Computed values

GAM run on In2Al2PAs3 (P3m1) finished: volume = 26.2 Å³/atom
SevenNet-l3i5 (machine-learned potential) run on LTO lanthanum cuprate, +1.5% (001) biaxial strain finished: volume = 14.1 Å³/atom; vs expt.: unstrained La2CuO4 (Cmce): volume 13.63 Å³/atom (diffraction)
PBEsol run on manganese aluminum (MnAl) (P4/mmm, No. 123), +1.5% [110] uniaxial strain finished: volume = 12.8 Å³/atom
rigid-ion Morse (force field) run on titanium orthosilicate (TiSiO4) (F-43m, No. 216) finished: volume = 20.0 Å³/atom
PET-OMAD-S (machine-learned potential) run on HfGeW2Si2 (Amm2, No. 38) finished: volume = 15.3 Å³/atom
HSE06 run on Rh2GeAs (Pmc21, No. 26) finished: volume = 15.1 Å³/atom
HSE03 run on Ba3ScPt4 (P4/mmm, No. 123) finished: volume = 25.0 Å³/atom
rev-vdW-DF2 run on TiSTe (P3m1, No. 156) finished: volume = 23.1 Å³/atom
revTPSS run on Ag3P11 (Cm, No. 8), at a pressure of 3 GPa finished: volume = 19.3 Å³/atom; vs expt.: Ag3P11 (Cm) at ambient pressure: volume 20.31 Å³/atom (diffraction)
PBEsol run on Sc3Sn (Pm-3m, No. 221) finished: volume = 21.9 Å³/atom
vdW-DF2 run on copper aluminum oxide (CuAlO2) (R3m, No. 160) (remark: doubtful: it relaxed to a cell whose proportions differ from the given one's by over 8%) finished: volume = 12.3 Å³/atom; vs expt.: CuAlO2 (R-3m): volume 10.04 Å³/atom (diffraction)
r2SCAN run on epsilon-Au3In, +0.75% (001) biaxial strain finished: volume = 18.5 Å³/atom; vs expt.: unstrained Au3In (Pmmn): volume 17.98 Å³/atom (diffraction)
PBEsol run on InAl4P4Sb (R3m, No. 160) finished: volume = 23.0 Å³/atom
PET-OMat-S+D3(BJ) (machine-learned potential) run on tin(IV) fluoride (SnF4) (C2/c, No. 15) finished: volume = 12.2 Å³/atom; vs expt.: SnF4 (I4/mmm): volume 13.01 Å³/atom (diffraction)
rev-vdW-DF2 run on In2TiSe3 (P21/m, No. 11) finished: volume = 24.8 Å³/atom
PET-MAD-S 1.6 (machine-learned potential) run on HfNb6C2N5 (Imm2, No. 44), at a pressure of 8 GPa finished: volume = 10.8 Å³/atom